Computed values

As1 Ga3 Sb2 (P3m1) by GGA-PBE → computed band gap Eg 0.00 eV
ordered Mo0.5W0.5O3 (P4mm), -1.6% biaxial strain in the (001) plane by GGA-PBE (remark: doubtful) → elastic strain energy 8.462 meV per atom
Nb1 O8 Ta1 Ti1 V1 (Cm) by GGA-PBE (remark: doubtful: it includes the strain energy of another functional's geometry) → enthalpy of formation -2.68 eV atom⁻¹
Mg2LaNbO6 (C2/m) by GGA-PBE → density 4.553 g/cm^3, avg. NN distance rNN 2.025 angstrom, cell length a 10.98 angstrom, lattice parameter b 5.411 angstrom, c-axis lattice parameter 5.231 angstrom, conventional unit-cell parameter β 117.9 degrees
Mg1 O6 Si2 Zn1 (R3) by SevenNet-0 (machine-learned potential) → shear modulus (VRH average) 87.61 GPa, VRH Young's modulus 225.9 GPa, c11 396.1 GPa, c12 147.9 GPa, c13 69.88 GPa, c33 282.8 GPa
KAgBr2 (P-3m1), -1.5% biaxial strain in the (0001) plane by LDA → computed band gap Eg 2.01 eV
BP (P63/mmc) by GFN1-xTB (tight binding) → bulk modulus B 77 GPa [lab value: BP (zinc blende, F-43m): bulk modulus 174 GPa (powder, 300 K, XRD in diamond anvil cell)]
HfNiGe5 (P4/mmm) by GGA-PBE → density 8.032 g/cm^3, avg. NN distance rNN 2.601 angstrom, cell length a 3.958 angstrom, c-axis lattice parameter 7.922 angstrom, avg. 1NN shell distance (Ge site) 2.916 angstrom
chalcopyrite CdSnP2, on the lattice of CdSnAs2 by PET-OMat-S (machine-learned potential) → bulk modulus B 27 GPa
Be (P63/mmc) by AM05 (remark: doubtful) → wavenumber of the lowest-lying optical phonon at the Brillouin zone centre (negative if imaginary) 495.4 cm⁻¹
ZrTi2Pb2Sn2 (Fmmm) by GGA-PBE → enthalpy of formation 0.02 eV atom⁻¹
Cd4 Hg1 Mg2 Te8 Zn1 (Imm2), -1% biaxial strain in the (001) plane by GGA-PBE → volume per atom 34.7 Å^3/atom
ordered Cd0.25Zn0.75O (P-43m) by GGA-PBEsol → volume per atom 12.8 Å^3/atom
ordered Sc0.8In0.2N (C2/m), -1% biaxial strain in the (001) plane by SevenNet-l3i5 (machine-learned potential) → volume per atom 11.7 Å^3/atom
Hg4 Mg2 S3 Te3 (P3m1) by GGA-PBE (remark: doubtful: it includes the strain energy of another functional's geometry) → enthalpy of formation -0.48 eV atom⁻¹
Al1 As1 Ga1 Sb1 (R3m), +4.5% shear strain between [0001] and [1-100] by GGA-PBEsol → computed band gap Eg 0.00 eV
In1 N2 Y1 (Cmmm) by PET-OMAD-S (machine-learned potential) → volume per atom 13.5 Å^3/atom
Ac2ZnSn (Fm-3m) by GGA-PBEsol → wavenumber of the lowest-lying optical phonon at the Brillouin zone centre (negative if imaginary) 84.62 cm⁻¹
S4 V1 W1 (P-6m2) by r²SCAN+rVV10 → magnetic moment per atom 0.16 Bohr magnetons per atom
ordered Sb0.5As2.5Ga2 (I-4) by r²SCAN → density 5.172 g/cm^3, avg. NN distance rNN 2.500 angstrom, cell length a 9.193 angstrom, c-axis lattice parameter 5.891 angstrom, mean distance between the antimony site and the 4 closest atoms 2.805 angstrom
Al9 Co3 Nd2 (Cmcm) by GGA-PBE → cell length a 12.86 angstrom, lattice parameter b 7.544 angstrom, c-axis lattice parameter 9.483 angstrom
As1 In6 P5 (C222) by r²SCAN → cell length a 5.939 angstrom, lattice parameter b 17.82 angstrom, c-axis lattice parameter 5.940 angstrom, density 4.855 g/cm^3, avg. NN distance rNN 2.565 angstrom
Al1 Lu2 N4 Y1 (R3m), on the lattice of YSc2AlN4 by r²SCAN → avg. NN distance rNN 2.227 angstrom, mean distance between the lutetium site and the 6 closest atoms 2.280 angstrom
CdAl2O4 (I-4), at 4 GPa by GGA-PBEsol → volume per atom 12.9 Å^3/atom